Computed values

We ran r²SCAN on cubic PtCd₇ [Fm3̄m] and found that its calculated E_g is 0.00 eV.
When Ba2TlPCl2 [P-6m2] (+4.5% biaxial strain in the (0001) plane) is calculated with MS2 (remark: doubtful), the harmonic mean of the directional hole effective masses is 3.245 m_e.
When orthorhombic Sr₂Pt₂SiGe₅ [Amm2] is calculated with r²SCAN, the theoretical density is 7.856 g/cc, the average nearest-neighbor distance ⟨d_NN⟩ is 2.635 Å, the cell length a is 6.333 Å, the lattice parameter b is 6.382 Å, the c-axis lattice parameter is 10.01 Å and the mean bond length between the Pt site and its 5 nearest neighbours is 2.500 Å.
When orthorhombic Y₅ScAl₂O₂ [Amm2] is calculated with PBEsol, the heat of formation is -1.41 eV/atom.
When L12-ordered Fe₃Pt ((111) plane strained biaxially by -0.5%) is calculated with LAK, the calculated E_g is 0.00 eV.
We ran HISS on orthorhombic Ni₇AgCuSn₃ [Imm2] and found that its calculated E_g is 0.00 eV.
We ran PET-MAD-S 1.6 (machine-learned potential) on tetragonal Y₂Cu₄As₅ [I4/mmm] (ε_[110] = +0.8%, uniaxial) and found that its average volume per atom is 17.8 Å3/atom.
We ran PET-MAD-S 1.6 (machine-learned potential) on orthorhombic TiWPt₂Al₄ [Pmm2] and found that its modulus of rigidity (Hill average) is 75.09 GPa, its E_VRH is 195.1 GPa, its Hill-averaged Poisson ratio is 0.299, its speed of sound (longitudinal, polycrystalline) is 5.124 km s⁻¹, its transverse elastic wave velocity in the polycrystal is 2.744 km s⁻¹ and its Debye temperature (elastic) is 368.4 K.
We ran r²SCAN on hexagonal Mn₃Ge [P6₃/mmc] (ε_[0001] = +0.75%, uniaxial) and found that its cell length a is 5.454 Å, its c-axis lattice parameter is 4.416 Å, its theoretical density is 6.934 g/cc, its average nearest-neighbor distance ⟨d_NN⟩ is 2.695 Å, its shortest Mn nearest-neighbour distance is 2.693 Å and its longest Mn bond length in the first coordination shell is 2.760 Å. Experiment gives unstrained Mn3Ge (D0_19, P63/mmc) a = 5.347 Å (composition Mn3.4Ge).
We ran LDA on 1T-tin diselenide ((101̄0) plane strained biaxially by +1.5%) and found that its harmonic mean of the directional hole effective masses is 0.428 m_e.
When β-strontium disilicide [I4₁/amd] is calculated with r2SCAN+D3(BJ), the heat of formation is -0.45 eV/atom. In experiments on it, the formation enthalpy is -120.9 kJ/mol, or -0.4177 eV/atom (298 K, Knudsen effusion mass spectrometry and weight loss).
We ran SevenNet-0 (machine-learned potential) on tetragonal Cu₄ZrS₄ [I4̄2m] and found that its heat of formation is -0.56 eV/atom.